Compound; Symmetry; System; observed; Theory; Remark; Volume [Å³/atom]
chalcopyrite copper indium sulfide; I4̄2d; +1.5% (001) biaxial strain; unstrained CuInS2 (I-42d): volume = 21.20 Å³/atom (diffraction); vdW-DF-cx; -; 21.6
CaYB2O6; R-3; -; -; HSE06; -; 12.4
Ba₄SbI₅; C2/m; -; -; PBEsol; -; 48.7
CdSiBr₆; R3̄; -; -; r2SCAN+D3(BJ)-ATM; -; 26.7
In₂CuPd; P4/mmm; -; -; PBEsol; -; 16.8
InB3N4; P-43m; at 3 GPa; -; PET-OMat-S (machine-learned potential); -; 8.1
Al₃InN₃As; R3m; -0.75% (0001) biaxial strain; -; vdW-DF2; -; 15.2
NaClF; I4/mmm; -; -; r2SCAN; -; 16.9
BiAlS₂; P2/c; -; -; PET-OMat-S (machine-learned potential); -; 22.4
Zr₂SSeTe₂; P3m1; -; -; r2SCAN+D3(BJ); -; 27.3
In3AlAs2Sb2; Cmm2; +0.5% uniaxial strain along [010]; -; HSE06; -; 30.2
ZnCaSrTeO₆; Cm; -; -; MACE-MPA-0+D3(BJ) (machine-learned potential); -; 12.5
H3BOF4; P-1; at 3 GPa; H3BOF4 (P-1) at ambient pressure: volume = 9.84 Å³/atom (diffraction); r2SCAN+D3(BJ); -; 7.9
CdZnSrF₆; P312; -1% (0001) biaxial strain; -; AM05; -; 15.5
ScLuS₂F₂; Imma; -; -; r2SCAN; -; 14.6
Pb₃Be₂S₃Se₂; R3̄m; -; -; r2SCAN; -; 21.4
NbZrN₂; P4/mmm; -; -; PBEsol; -; 11.1
Ge5Si3; R3m; -; -; Tersoff (force field); -; 21.6
Mg₄K₂Cs₂SbAs₃; I4mm; -; -; HSE06; -; 31.1
ZnNbHfC; P3̄m1; -; -; HSE06; -; 15.6
ErGeS; P4/nmm; -; -; PBEsol; -; 20.1
Bi2O2Te; I4/mmm; +0.8% biaxial strain in the (110) plane; -; r2SCAN; -; 20.6
Ba6Sr2MgCa3; Imm2; -; -; HSE06; -; 54.0
ZnV2O6; Amm2; -; ZnV2O6 (C2): volume = 11.07 Å³/atom (diffraction); SOGGA; -; 14.8
SnNi₃; I4/mmm; -3% (110) biaxial strain; unstrained SnNi3 (Fm-3m): volume = 13.37 Å³/atom (diffraction); PET-MAD-S 1.6 (machine-learned potential); -; 12.2
Cu2ZnSnS4; P-42m; -; Cu2ZnSnS4 (I-4): volume = 20.02 Å³/atom (293 K, diffraction); PBEsol; -; 19.4
Al₂GaPd₂; C2/m; -; -; PBEsol; -; 15.8
CaMgO₂; Pmmn; -; -; r2SCAN; -; 11.6
MgSnO2; I4mm; -0.5% biaxial strain in the (100) plane; -; r2SCAN+D3(BJ); -; 16.6
Ag₂SrBaSbAs; C2/m; -; -; PBEsol; doubtful: it relaxed to a cell whose proportions differ from the given one's by over 8%; 27.1
SnTa₄C₂P; P6̄m2; -; -; PBEsol; -; 14.3
SnAuNi; I4/mmm; -0.75% axial strain in the [100] direction; -; r2SCAN+rVV10; -; 17.0